Zr₂Os₃Al (space group P6₃/mmc) was studied in DFT-r2SCAN, where its computed band gap Eg equals 0.00 eV. Within DFT-HSE06, Ca2Ag3Bi3S8 (space group R-3m) is found to have a computed band gap Eg of 1.28 eV. Within DFT-HSE06, LiAuI4 (space group P21/c) is found to have a computed band gap Eg of 1.33 eV. K2BaSnTe4 (space group I-42m) was studied in DFT-HSE06, where its computed band gap Eg equals 1.64 eV. Within DFT-HSE06, SrAl2S4 (space group I-4) is found to have a computed band gap Eg of 5.00 eV. Within DFT-HSE06, ilmenite potassium metaantimonate is found to have a computed band gap Eg of 4.69 eV. Li₂TiTeO₆ (space group R3) was studied in r2SCANh, where its computed band gap Eg equals 3.91 eV. In the lab, Li2TiTeO6 (Pnn2) shows a band gap of 3.67 eV. SrMg₂FeH₈ (space group P3̄m1) (start: r²SCAN) was studied in GW (G0W0 from r2SCAN), where its computed band gap Eg equals 3.25 eV. K₂Cr₂S₅ (space group Fdd2) was studied in DFT-PBE, where its computed band gap Eg equals 0.22 eV. Within DFT-r2SCAN, Ta₃RuC₃ (space group P4/mmm) is found to have a computed band gap Eg of 0.00 eV. Within HSE06+D3, BeGeF₄ (space group R3) is found to have a computed band gap Eg of 6.54 eV. Pa₂O₄S (space group R3̄m) (start: r²SCAN) was studied in GW (G0W0 from r2SCAN), where its computed band gap Eg equals 3.04 eV. Within DFT-HSE06, KVSe₂ (space group R3̄m) is found to have a computed band gap Eg of 1.58 eV. Within DFT-HSE06, vacancy-ordered double perovskite rubidium hexaiodoplatinate is found to have a computed band gap Eg of 1.02 eV. When Rb2PtI6 (Fm-3m) is measured, the optical gap is 1.33 eV (powder). Within r2SCAN+rVV10, BaZnSn₂Se₆ (space group P1) is found to have a computed band gap Eg of 1.67 eV. Within DFT-r2SCAN, LiAgNi₂F₆ (space group Immm) is found to have a computed band gap Eg of 2.63 eV.